## ZnHg2Be3S6 [P3m1], biaxial ε∥ = -3.6%, (0001) plane
HSE06 results
calculated Eg: 0.6 eV

## gamma′-Ni3Al [Pm-3m]
OFR2 results
average DOS within approximately ±0.4 eV of the Fermi level: 0.795 states/eV per atom
spin polarisation near the Fermi level: -32.08 %
largest local spin magnetic moment μ_spin: 0.280 μ_B
lab value: ordered moment 0.075 μB (cubic Cu3Au type (L1_2), for Ni, magnetisation)

## HgSnBaO2Cl2 [Cm]
PBEsol results
ε(0): 18

## SiS2 [P42/nmc]
PET-OMat-S+D3(BJ) (machine-learned potential) results
V/N: 20 A^3/atom
lab value: SiS2 (I-42d): volume 21.34 Å³/atom (diffraction)

## InPt2Sc3 [P4/mmm]
PBEsol results
lowest zone-center optical phonon frequency (negative if imaginary): 51.99 cm⁻¹

## WZnBa2O6 [Fm-3m], biaxial ε∥ = +1.2%, (110) plane
BLYP results
V/N: 15 A^3/atom
lab value: unstrained WZnBa2O6 (Fm-3m): volume 13.37 Å³/atom (diffraction)

## scheelite-type WCaO4, uniaxially strained by +1.5% along [001]
HSE06 results
lowest zone-center optical phonon frequency (negative if imaginary): 81.68 cm⁻¹

## TiHfSi [P-62m]
mBEEF results
calculated Eg: 0.0 eV

## NbVGe4 [C2/m]
r2SCAN results
average DOS within approximately ±0.2 eV of the Fermi level: 0.359 states/eV per atom

## Pb2Ba2As2O [I4/mmm]
SOGGA results
remark: without LO-TO splitting
highest-frequency Γ mode without LO–TO splitting: 213 cm⁻¹

## Au2BeSiS4 [I-4]
EV93 results
remark: doubtful
hole conductivity effective mass (directional harmonic mean): 1.065 m0

## Ga2CaS2Se2 [Cccm]
r2SCAN results
V/N: 24 A^3/atom

## Al5Ga2As2Sb5 [R3m], +2.4% strain along the [0001] axis, no transverse cell relaxation
PBEsol results
energy difference ΔE with respect to the unstrained lattice: 5.356 meV atom⁻¹
tension-positive uniaxial stress: 2.595 GPa

## In7Pb2 [P-31m]
PBEsol results
V/N: 27 A^3/atom

## SrWF6 [P312]
r2SCAN results
V/N: 17 A^3/atom

## TiP-type ZrAs [P63/mmc], initial structure: P63/mmc
r2SCAN results
average DOS within approximately ±0.2 eV of the Fermi level: 0.330 states/eV per atom